Task: estimate the SCAN result for Sn4Ge3 (P1, No. 1).
Answer: average DOS within approximately ±0.4 eV of the Fermi level 0.103 states/eV per atom

Q: What does DFT-r2SCAN give for HfRuCoAl (F-43m, No. 216)?
A: The ΔHf is -0.7 eV per atom.

Q: What does r²SCAN+SOC give for the point defect Al_Zn (site 2 of 3) in CaMg2Zn9 (C2/m, No. 12) (1 out of 27) (remark: doubtful: it includes the strain energy of another functional's geometry)?
A: The substitution energy E_sub is 0.2 eV.

Q: What does DFT-PBEsol give for the neutral point defect V_Cu in ScCu6O8 (Fm-3m, No. 225) (pure-element reservoirs, 30-atom supercell)?
A: The energy of formation is 1.9 eV.

Task: estimate the DFT-r2SCAN result for the point defect Sc_Ta (site 2 of 2) in TaSi2C3 (Cm, No. 8) (1 out of 6).
Answer: average DOS within approximately ±0.4 eV of the Fermi level 0.198 states/eV per atom

Q: What does DFT-PBEsol give for the point defect Zn_Cd (site 2 of 2) in Cd5HgSe6 (P31m, No. 157) (1 out of 15)?
A: The calculated max. energy gap near EF is 0.273 eV and the calculated electronic gap between occupied and empty levels is 0.273 eV.

Q: What does DFT (LDA) give for the (0 0 1) face of SrCa2Ir (Cmcm, No. 63) (4.6 Å thin film)?
A: The work function φ is 1.7 eV.

Task: estimate the Stillinger-Weber (force field) result for Cd2Hg2ZnS5 (I-4m2, No. 119).
Answer: incompressibility 69 GPa

Task: estimate the AM05 result for Zr2Nb2Ta4SiGe3 (I4mm, No. 107) (remark: doubtful: it includes the strain energy of another functional's geometry).
Answer: ΔHf -0.6 eV per atom

In experiments on bulk CuCd2InSe4 (alloy, F-43m), the band gap is 1.05 eV.
Q: What does DFT-r2SCAN give for the (0 1 0) face of CuCd2InSe4 (Cm, No. 8) (10.5 Å thin film)?
A: The calculated smallest direct gap is 0.711 eV.

Task: estimate the HISS result for the (1 0 0) face of MoMn2B4 (Immm, No. 71) (6.0 Å thin film).
Answer: calculated VBM–CBM gap 0.0 eV

Task: estimate the DFT-HSE06 result for a (100) film of Au4Cu5Zn (approximately 13 Å thick, indexed in the ordered unit cell, with Pt on the outermost Au sites).
Answer: calculated VBM–CBM gap 0.0 eV